Task: estimate the r2SCAN+rVV10 result for cubic PbCdS2 in Fd-3m.
Answer: formation energy -0.7 eV/atom

Q: What does r2SCAN meta-GGA give for CaNi9Rh3Ge2As5 in Pm?
A: The formation energy is -0.4 eV/atom.

Task: estimate the r2SCAN+rVV10 result for tetragonal Cs2O in I4/m.
Answer: formation energy -1.1 eV/atom
As measured, Cs2O (R-3m) has a formation enthalpy of -345.9 kJ/mol (298 K, thermochemical tables).

Task: estimate the DFT (PBEsol) result for U2GeSi5 in I4/mmm.
Answer: formation energy -0.4 eV/atom

Q: What does r2SCAN+rVV10 give for orthorhombic In2Te2Se in Imm2?
A: The formation energy is -0.5 eV/atom.

Q: What does r2SCAN meta-GGA give for monoclinic Ta5C3N3 in C2/m?
A: The formation energy is -0.8 eV/atom.

Task: estimate the r2SCAN+rVV10 result for tetragonal La2InO2 in I4/mmm.
Answer: formation energy -2.7 eV/atom

Task: estimate the r2SCAN meta-GGA result for tetragonal Ti2NH in I41/amd.
Answer: formation energy -1.2 eV/atom

Q: What does r2SCAN meta-GGA give for tetragonal Rb6Al3H4F11 in P4/mmm?
A: The formation energy is -2.7 eV/atom.

Task: estimate the r2SCAN+rVV10 result for Rh2O3(III)-type In2O3.
Answer: formation energy -1.9 eV/atom
Measurements on In2O3 (bixbyite, Ia-3) find a formation enthalpy of -926 kJ/mol.

Task: estimate the r2SCAN meta-GGA result for Heusler Co2TiAl in Fm-3m.
Answer: formation energy -0.6 eV/atom
Measurements on it find a formation enthalpy of -220 kJ/mol (powder, 298 K, high-temperature direct synthesis calorimetry).

Q: What does r2SCAN meta-GGA give for tetragonal Ni4Zn3Pb in P4/nmm?
A: The formation energy is -0.1 eV/atom.

Q: What does r2SCAN meta-GGA give for tetragonal Be4Si3C5 in I-4m2?
A: The formation energy is -0.2 eV/atom.

Q: What does r2SCAN meta-GGA give for Li2ZrTeO6 in R3?
A: The formation energy is -2.3 eV/atom.

Q: What does r2SCAN+rVV10 give for trigonal KBaGaC6 in P-3m1?
A: The formation energy is -0.2 eV/atom.

Q: What does r2SCAN+rVV10 give for rhombohedral Sr3Pt2Sb2I in R-3m?
A: The formation energy is -1.3 eV/atom.